First-principles data

Calculations on a substitutional N impurity at the B site in rhombohedral Sc3BIn (R-3m) (sublattice concentration 1/7) with LDA (remark: doubtful) yield a density of states within about 0.4 eV of the Fermi energy of 0.730 states/eV per atom.

With PBE, we obtain for Sn4CuAu3 (P-3m1) a density of states within about 0.4 eV of the Fermi energy of 0.373 states/eV per atom.

Calculations on a neutral As vacancy (site 1 of 2) in Ga5P2As3 (Cm) (30-atom cell) with r2SCAN (remark: doubtful: the moment doesn't fit the electron count, so bands are partly filled on this k-mesh) yield a net magnetic moment of the simulation cell (spin only) of 0.885 Bohr magnetons and a largest single-site spin moment (m_max) of 0.194 Bohr magnetons.

Calculations on rhombohedral Mg2CdZn3O6 (R3) with vdW-DF2 yield a S-wave velocity of the polycrystalline material of 2.924 km s⁻¹ and a Debye temperature from elastic constants of 408.7 K.

With PBEsol, we obtain for trigonal ordered InP0.5As0.5 (P3m1) a calculated energy separation between the highest filled and lowest empty states of 0.051 eV.

With rev-vdW-DF2, we obtain for a substitutional Cu impurity at the Pd site in monoclinic PtPdSe4 (P21/c) (sublattice concentration 1/4) (remark: doubtful) a unit-cell edge length c of 7.381 Å and an average of the 4 shortest interatomic distances from the doping site of 2.490 Å.

Calculations on the monoclinic BiNbO4 (010) surface (P2/c) (17.2 Å thick film) with HSE06@PBE yield a calculated minimum direct band gap of 3.924 eV. As measured, BiNbO4 (P-1) has an optical gap of 3.36 eV (at an unstated temperature, by diffuse reflectance, on a polycrystal).

Calculations on the trigonal SnGe4Si (11-20) surface (P3m1) (8.2 Å thick hydrogen-passivated film) with PW91 yield an ionization potential (IP) of 4.6 eV.

Calculations on the monoclinic Al6As2PSb3 (010) surface (Cm) (18.7 Å thick film) with HSE06 yield a calculated energy gap of 1.1 eV.

Calculations on the hexagonal MnSb (11-20) surface (P63/mmc) (8.0 Å thick film) with WC yield a calculated energy gap of 0.0 eV.

Calculations on the monoclinic TaAs2 (100) surface (C2/m) (12.2 Å thick film) with PBE yield a work function of 4.8 eV.

With LDA, we obtain for a substitutional Si impurity at the Ge site in cubic Sc4Co7Ge6 (Im-3m) (Si doping level: 16.7%) a density of states within about 0.4 eV of the Fermi energy of 0.587 states/eV per atom.

With RPBE, we obtain for the cubic Al3Ag (111) surface (Pm-3m) (9.4 Å thick film) (remark: doubtful) a density of states within about 0.2 eV of the Fermi energy of 0.352 states/eV per atom.

With PBE, we obtain for a substitutional In impurity at the Sn site in rhombohedral SnCoO2 (R-3m) (sublattice concentration 1/7) (remark: doubtful: it includes the strain energy of another functional's geometry) an energy of substitution of -0.4 eV.

With PBEsol, we obtain for the orthorhombic ordered Ge0.5Si0.5O2 (010) surface (P21212) (7.0 Å thick film) (remark: doubtful: it includes the strain energy of another functional's geometry) a γ_surf of 1.5 J/m2.

Calculations on the cubic InN (110) surface (3.6 Å thick film) with PBE yield a conduction band minimum below the vacuum level of 4.3 eV. Experiment gives InN (P63mc) an electron affinity of 5.8 eV (approximate value).